DFT results

crystal & space group & case & lab value & method & remark & result \\
\hline
ZrHf3O8 & No. 111 & +2.4% biaxial (001) strain at constant perpendicular cell length & - & DFT-PBE & - & mean distance to the nearest neighbour 2.095 Å; shortest distance from Zr to its first shell of neighbours 2.101 Å; longest distance from Zr to its first shell of neighbours 2.101 Å \\
RuO2 & No. 136 & +2% biaxial (001) strain at constant perpendicular cell length & - & DFT-PBEsol & - & density of states within about 0.2 eV of the Fermi level 0.627 states/eV per atom; energy relative to the unstrained cell 13.57 meV/atom; mean in-plane stress, positive in tension 10.55 GPa \\
epsilon-TiH2 & No. 139 & under biaxial strain of -1% in the (110) plane & - & DFT (LDA) & - & density of states within about 0.2 eV of the Fermi level 0.389 states/eV per atom; mean Fermi velocity 2.360 10⁵ m/s; energy relative to the unstrained cell -0.049 meV/atom; mean in-plane stress, positive in tension -0.807 GPa \\
WTi5C3 & No. 8 & - & - & PET-MAD-S 1.6 (machine-learned potential) & - & volume 12.9 Å³/atom \\
Pr3Co6Cd2 & Im-3m & - & - & DFT-PBE & - & formation energy 0.06 eV/atom \\
L10 IrV & - & - & - & DFT-PBEsol & without LO-TO splitting & highest zone-center phonon 251 cm-1 \\
hexagonal K3Bi & P63/mmc & - & density = 2.98 g/cm³ (hexagonal, calculated (X-ray) density), a = 6.18, c = 10.93 Å (Na3As type) & DFT-PBE & - & density 2.921 g/cm³; mean distance to the nearest neighbour 3.626 Å; lattice constant a 6.224 Å; lattice constant c 11.06 Å; mean distance from the Bi site to its 11 nearest neighbours 3.855 Å \\
In3PSb2 & No. 139 & under uniaxial strain of +0.8% in the [001] direction & - & PET-OMAD-S (machine-learned potential) & - & energy relative to the unstrained cell 0.439 meV/atom; uniaxial stress, positive in tension 0.663 GPa \\
cubic ScN & - & - & ScN (Fm-3m): highest zone-centre phonon = 340.7 cm⁻¹ (film, spectroscopic ellipsometry) & DFT-PBE & without LO-TO splitting & highest zone-center phonon 285 cm-1 \\
Y2C2N4O & No. 15 & - & - & mBJ & - & electron effective mass 1.79 m_e \\
V3Na2S6Te & No. 189 & - & - & PET-MAD-S 1.6 (machine-learned potential) & - & elastic constant C44 10.10 GPa; Poisson's ratio (Hill average) 0.296 \\
HfTe5 & - & sheet & - & DFT-PBEsol & - & formation energy -0.42 eV/atom \\
PbTiSr2O6 & No. 225 & - & - & RPBE & - & calculated band gap 2.06 eV \\
GeSi5N8 & No. 6 & under uniaxial strain of +2% in the [100] direction & - & DFT-PBE & - & electron effective mass 0.46 m_e \\
ZrPbCa2O6 & No. 225 & - & - & HSE06@PBE & - & calculated band gap 4.57 eV \\
Al3NP2 & C222 & +2% uniaxial strain along [100] & - & PBE0 & doubtful: the step to a band edge, which was taken from another method's bands, may not hold here & calculated smallest direct gap 1.820 eV \\
TeO3 & No. 167 & under 5 GPa pressure & TeO3 (R-3c) at ambient pressure: volume = 11.27 Å³/atom (diffraction) & r2SCAN+rVV10 & - & volume 10.9 Å³/atom \\
HfSiO4 & No. 3 & - & - & DFT (r2SCAN) & doubtful & hole mass (harmonic mean over directions) 3.027 m_e \\
rock-salt CdTe & - & +1% biaxial (001) strain at constant perpendicular cell length & - & DFT-PBEsol & - & mean distance to the nearest neighbour 2.993 Å; shortest distance from Cd to its first shell of neighbours 2.993 Å; longest distance from Cd to its first shell of neighbours 3.022 Å \\
SnSSe & - & nanosheet & - & HSE06@PBE & - & calculated band gap 1.63 eV \\
FeSe & - & nanosheet, uniaxial strain of -2% parallel to the shortest primitive vector & - & DFT (r2SCAN) & doubtful & calculated band gap 0.00 eV \\
Zn3Mg2O5 & No. 160 & under biaxial strain of -0.75% in the (11-20) plane & Zn0.6Mg0.4O (alloy, wurtzite, P63mc): optical gap = 4.35 eV (film, 298 K, direct-gap plot, excitonic edge, barrier layer, optical transmittance) & DFT-PBEsol & - & calculated smallest direct gap 1.161 eV \\
PtHf2S4Se2 & No. 164 & - & - & GW (G0W0@PBE) & - & calculated band gap 1.16 eV \\
Li3Ag & Fm-3m & +0.8% biaxial strain in the (001) plane & - & DFT-PBEsol & - & volume 16.2 Å³/atom \\